Calculated properties

compound  symmetry  case  theory  remark  result  experimental value
W3FeNi2B  Fd-3m  -  PBE  -  maximum spin magnetic moment on a single atom 1.590 Bohr magnetons  -
Sc2InN3  P-3m1  -  LDA (VWN)  doubtful: it includes the strain energy of another functional's geometry  energy relative to the C2/m ordering with 50% unlike pairs -11.43 meV atom⁻¹  -
PdCrO2  C2/m  +2% biaxial strain in the (001) plane  TPSS  -  electronic density of states near the Fermi level (within about 0.4 eV) 0.216 states/eV per atom; maximum spin magnetic moment on a single atom 2.654 Bohr magnetons  unstrained PdCrO2 (delafossite, R-3m): ordered moment 2.2 μB (single crystal, for Cr, 2 K, single-crystal neutron diffraction)
ReTcB4  C2/m  -  PBE  doubtful: it includes the strain energy of another functional's geometry  formation enthalpy -0.5 eV atom⁻¹  -